First-principles data

According to DFT-PBEsol, Mg₄PdCu₃ (P4/mmm, #123) has a ΔEf of -0.22 eV/atom. At the revTPSS level, WTiSn₂Se₈ (C2/m, #12) (remark: doubtful: the average over energy may be far from the value at the Fermi level itself, and can even change the other way) shows a density of states N(E) averaged over approximately EF ± 0.4 eV of 0.493 states/eV per atom. At the r2SCAN-L level, In₂AlPAs₂ (Pm, #6) (+2% [001] uniaxial strain, lateral dimensions fixed) shows a theoretical Eg of 0.56 eV. According to DFT-PBEsol, Sc₂CrNi₉ (P4/mmm, #123) (+1.5% [001] uniaxial strain) has an average lateral strain of -0.498 %. At the DFT-HSE06 level, PtTi (P2₁3, #198) (remark: doubtful: it includes the strain energy of another functional's geometry) shows a ΔEf of -0.90 eV/atom. According to GW (G0W0@r2SCAN), Cs2LiInCl6 (Fm-3m) has a theoretical Eg of 5.63 eV. At the MACE-MPA-0 (machine-learned potential) level, Ag8Ga (I4/mmm) shows an atomic volume of 17.8 A^3/atom. According to DFT-PBEsol, Au2InBi2 (P21/m) has a cell length a of 5.809 Å, a unit-cell parameter b of 4.521 Å, a c-axis lattice parameter of 9.783 Å, a density ρ of 11.98 g/cm3, an average nearest-neighbor distance ⟨dNN⟩ of 2.820 Å and an angle between the a and c axes of the conventional cell of 90.58 degrees. When ZnS (F-43m) is measured, the electron mass is 0.2 m_e (infrared cyclotron resonance in pulsed fields). At the rVV10 level, ZnS (Cmcm, #63) (remark: doubtful: the gap is so narrow that the bands may be inverted) shows a CBM effective mass of 0.51 m_e. According to DFT-PBEsol, MgTl2CdF6 (P4/mmm) (at 3 GPa) (remark: doubtful) has a hole effective mass (harmonic mean over directions) of 0.836 m_e. According to SevenNet-l3i5 (machine-learned potential), Pd7Cu (I4/mmm) (on the lattice of Ag7Cu) has a bulk modulus of 61 GPa. According to WC, LaAu₄Al₃ (P4/mmm, #123) (remark: doubtful: it includes the strain energy of another functional's geometry) has a ΔEf of -0.55 eV/atom. According to r2SCAN+rVV10, TiReSe₄ (P2/m, #10) has a density of states N(E) averaged over approximately EF ± 0.2 eV of 0.473 states/eV per atom. At the SCAN level, Cr₂Mn₃Al (P4/mmm, #123) shows a density of states N(E) averaged over approximately EF ± 0.2 eV of 0.467 states/eV per atom. According to DFT-r2SCAN, ordered AlSb₀.₅P₀.₅ (I4̄2d, #122) has an atomic volume of 25.8 A^3/atom. According to DFT-PBEsol, A15 Nb3Si (Pm-3n) (-1.5% biaxial strain in the (001) plane) has a density of states N(E) averaged over approximately EF ± 0.2 eV of 1.225 states/eV per atom and a half-trace of the in-plane stress tensor (compression negative) of -5.836 GPa. According to DFT-PBEsol, ordered Zn₀.₅Mg₀.₅Se (Pmc2₁, #26) has a ΔEf of -0.93 eV/atom. At the DFT-HSE06 level, HfGa2-type TiAl₂ (under biaxial strain of -2.4% in the (100) plane) shows a theoretical Eg of 0.00 eV. According to DFT-r2SCAN, CaWO4 (I41/a) (+1% biaxial strain in the (100) plane) has a CBM effective mass of 3.28 m_e. According to MACE-MPA-0 (machine-learned potential), IrCo₂AgAl₄ (C2/m, #12) (C2/m atomic arrangement) has an isotropic shear modulus μ (Hill approximation) of 57.63 GPa, a Hill Young's modulus EH of 154.4 GPa, a maximum phonon frequency at Γ (simulation cell) of 344.4 cm⁻¹, an energy relative to the ordered R3̄m structure of -3.901 meV atom⁻¹, a Poisson's ratio νH in the Hill approximation of 0.340 and an isotropic aggregate VP of 5.377 km s⁻¹. At the DD-r2SCANH level, CsTaF6 (R-3m) (on the lattice of RbTaF6) shows a strong-absorption onset (α = 10 μm⁻¹) of 12.31 eV, a reflectance at 589 nm of 3.001 %, a n at 589 nm of 1.419, a 589 nm extinction coefficient of 0.000, a n at 193 nm of 1.468 and a 193 nm extinction coefficient of 0.000. At the PET-OMat-S (machine-learned potential) level, Co5Al6 (Immm) shows a ΔEf of -0.55 eV/atom. According to SevenNet-l3i5 (machine-learned potential), LuBiO₄ (P2/c, #13) (remark: doubtful) has a bulk modulus of 130 GPa. According to PET-MAD-S 1.6 (machine-learned potential), Zn₂SnPbW₂O₁₂ (P3̄, #147) has an atomic volume of 11.5 A^3/atom. According to DFT (LDA), Ca₂ScBiSn₂O₉ (Cmmm, #65) has a theoretical Eg of 2.11 eV. According to rVV10, C₇H₁₀N₂O₂ (P1̄, #2) (6 GPa) (remark: doubtful: the cell isn't fully relaxed) has a theoretical Eg of 3.94 eV. According to DFT-PBEsol, Na₂OsRuF₁₂ (C2, #5) (remark: doubtful: the run may have ended in a false, metastable or unconverged electronic or spin state) has a largest on-site spin moment of 0.000 Bohr magnetons. At the DFT-HSE06 level, InGa₃BSb₅ (R3m, #160) (remark: doubtful: it includes the strain energy of another functional's geometry) shows a ΔEf of 0.01 eV/atom. According to sX-LDA, W₃S₂Se₄ (P3m1, #156) (+1.5% [112̄0] uniaxial strain, lateral dimensions fixed) has a theoretical Eg of 0.88 eV. At the DFT-PBEsol level, n = 3 Ruddlesden–Popper Sr₄Ti₃O₁₀ (9 GPa) shows a hole effective mass (harmonic mean over directions) of 1.414 m_e. Measurements on Sr2SiO4 (orthorhombic, Pnma) find a formation enthalpy of -2305 kJ/mol, or -3.413 eV/atom (298 K). According to DFT-r2SCAN, Sr₂SiO₄ (I4/mmm, #139) has a ΔEf of -3.10 eV/atom. At the DFT-PBEsol level, TbHO2 (P21/m) shows an atomic volume of 11.0 A^3/atom.